ZnS in P3m1; MACE-MPA-0 (machine-learned potential); volume 20 Å³ per atom [experimental value: ZnS (P63mc): volume 19.81 Å³/atom (diffraction)]
TiMoC2 in P4/mmm; PET-OMAD-S (machine-learned potential); volume 10 Å³ per atom
Co2NiCu in Cm; EAM (force field); volume 11 Å³ per atom
cubic perovskite silver niobium oxide; vdW-DF-C09; volume 12 Å³ per atom [experimental value: AgNbO3 (Pbcm): volume 12.15 Å³/atom (292 K, diffraction)]
ZrNb3Mo2N6 in P3m1, -1.2% biaxial strain parallel to (0001); PET-OMAD-S (machine-learned potential); volume 10 Å³ per atom
LaBiAl2O6 in I-42m, +0.75% biaxial strain parallel to (001); GGA-PBE; volume 11 Å³ per atom
ordered NaAl0.5In0.5Si2O6 in C2; PET-MAD-S 1.6 (machine-learned potential); volume 11 Å³ per atom
B20 RuGe in P213; PET-MAD-S 1.6 (machine-learned potential); volume 14 Å³ per atom